Within SevenNet-l3i5 (machine-learned potential), Ta2HfC3 (space group Immm) ((001) biaxial strain, ε = +1.5%) is found to have a volume of 12 Å³ per atom.
Ni2MnCrAs2 (space group P-62m) ((0001) biaxial strain, ε = +1.5%) was studied in DFT (PBEsol), where its volume equals 13 Å³ per atom.
GeSiO2S2 (space group C2) ([010]–[100] shear strain: +0.75%) was studied in DFT (PBEsol), where its mean distance to the nearest neighbour equals 1.856 Å, its shortest distance from Ge to its first shell of neighbours equals 1.749 Å and its longest distance from Ge to its first shell of neighbours equals 2.233 Å.
Within RPBE, RuTiO4 (space group Cmmm) ((100) biaxial strain, ε = +3%) is found to have a density of states within about 0.2 eV of the Fermi level of 0.613 states/eV per atom, a spin polarisation near the Fermi level of -52.91 % and a largest spin moment on one atom of 1.223 μB.
Within revPBE+D3(BJ), AgLuCs2I6 (space group Fm-3m) ([110]–[001] shear strain: +0.75%) is found to have an energy relative to the unstrained cell of -0.035 meV/atom and a shear stress of 0.014 GPa.
W2Nb2S7Se (space group Pm) was studied in GFN1-xTB (tight binding) (remark: doubtful: this method may have relaxed the cell to another structure than the given one), where its volume equals 17 Å³ per atom.
Within r2SCAN+rVV10, O1-nickel dioxide (space group P-3m1) ((0001) biaxial strain, ε = -0.75%) is found to have a lowest optical phonon at the zone centre (negative if imaginary) of 537.8 cm⁻¹.
GaB3N2P2 (space group Imm2) (+1.6% biaxial strain in the (010) plane) was studied in PBE+D3(BJ), where its volume equals 14 Å³ per atom.
Experiment gives unstrained WN (P-6m2) a volume of 10.23 Å³/atom (diffraction). WC-type tungsten mononitride (uniaxial strain ∥ [1-100]: +0.8%) was studied in DFT (PBE), where its volume equals 10 Å³ per atom.
Within PET-OMAD-S (machine-learned potential), ordered In0.5Al0.5N (space group R-3m) is found to have an elastic constant C44 of 116.7 GPa, a Poisson's ratio (Hill average) of 0.229, a longitudinal speed of sound in a polycrystal of 7.434 km/s, a transverse speed of sound in a polycrystal of 4.406 km/s and an elastic Debye temperature of 666.1 K.
Within HSE03, CdMnS2 (space group P3m1) (remark: not the ground state) is found to have a largest spin moment on one atom of 4.486 μB.
RuPbO3 (space group Pm-3m) was studied in DFT (r2SCAN), where its density of states within about 0.2 eV of the Fermi level equals 0.275 states/eV per atom, its spin polarisation near the Fermi level equals -52.61 % and its largest spin moment on one atom equals 1.172 μB.
Within DFT (PBEsol), YSc2N3 (space group P-3m1) ((0001) biaxial strain, ε = +0.5%) is found to have a volume of 12 Å³ per atom.
Within SCAN, TiMoC2 (space group R-3m) (at 9 GPa) is found to have a density of states within about 0.2 eV of the Fermi level of 0.306 states/eV per atom and a mean Fermi velocity of 5.608 10⁵ m/s.
Measurements on SnSe2 (P-3m1) find a band gap of 1.31 eV (indirect absorption edge at 5-300 K). Within SCAN, SnSe2 (space group Fd-3m) is found to have a calculated band gap of 0.6 eV.
Within SCAN, BaFe2TiO6 (space group R3) (+1% uniaxial strain along [0001]) is found to have a hole mass (harmonic mean over directions) of 1.714 m_e and a largest spin moment on one atom of 3.959 μB.